Calculated properties

We ran DFT (r2SCAN) on GeSi5 (P3m1, no. 156) and found that its bulk modulus is 93 GPa.

We ran DFT (r2SCAN) on Cs2PtI6 (Fm-3m) and found that its volume is 43.0 Å³/atom. Experiment gives it a volume of 40.73 Å³/atom (diffraction).

We ran PET-OMat-S (machine-learned potential) on Fe2Co3Ni3 (Pmmm, no. 47) and found that its bulk modulus is 181 GPa.

We ran PBE+U on BaMn2F8 (I422, no. 97) and found that its lattice constant a is 5.563 angstrom and its lattice parameter c is 12.22 angstrom.

When Ni3Fe (R-3m, no. 166) (under an applied pressure of 9 GPa) is calculated with WC, the net spin moment is 1.07 μ_B/atom. In the lab, Ni3Fe (Cu3Au type, Pm-3m) at ambient pressure shows a saturation moment per atom of 1.2 μB (ordered, approximate).

We ran DFT (PBEsol) on ideal beta-cristobalite GeO2 and found that its volume is 21.5 Å³/atom. Experiment gives GeO2 (P42/mnm) a volume of 9.22 Å³/atom (diffraction).

We ran DFT (LDA) on Ag2GaVTe4 (I-4, no. 82) (under uniaxial strain of +3% in the [001] direction, other dimensions fixed) and found that its net spin moment is 0.25 μ_B/atom.

When GaAl2Sb3 (P3m1, no. 156) is calculated with DFT (LDA) (remark: without LO-TO splitting), the highest phonon wavenumber at q = 0 (without LO–TO splitting) is 331 cm⁻¹.

When NbSiC2 (Cm) is calculated with rVV10 (remark: doubtful: it includes the strain energy of another functional's geometry), the formation energy from the elements is 0.10 eV per atom.

When vacancy-ordered double perovskite Cs2SnCl6 (under an applied pressure of 1 GPa) is calculated with DFT (r2SCAN), the volume is 29.9 Å³/atom. In experiments on Cs2SnCl6 (Fm-3m) at ambient pressure, the volume is 30.97 Å³/atom (diffraction).

When Ti5C2N3 (R-3m) (-1% biaxial strain in the (0001) plane) is calculated with GFN1-xTB (tight binding), the volume is 9.4 Å³/atom.

We ran DFT (PBE) on ordered GeS0.5Se0.5 (P21/m, no. 11) and found that its m_e* is 0.25 m_e.

When t-ZrO2 (uniaxial strain ε = +1.5% along [110]) is calculated with DFT (LDA), the calculated VBM–CBM gap is 3.76 eV. Measurements on unstrained ZrO2 (tetragonal, P42/nmc) find a band gap of 5.8 eV.

When hexagonal NiSe is calculated with DFT (PBEsol), the density of electronic states g(E) within roughly 0.4 eV on either side of the Fermi level is 0.679 states/eV per atom.

We ran WC on Ru5Ni (P-3m1, no. 164) and found that its formation energy from the elements is 0.05 eV per atom.

We ran DFT (PBEsol) on ordered Mg0.75Zn0.25O (Pmmm, no. 47) (uniaxial strain ε = -3% along [100]) (remark: without LO-TO splitting) and found that its highest phonon wavenumber at q = 0 (without LO–TO splitting) is 585 cm⁻¹.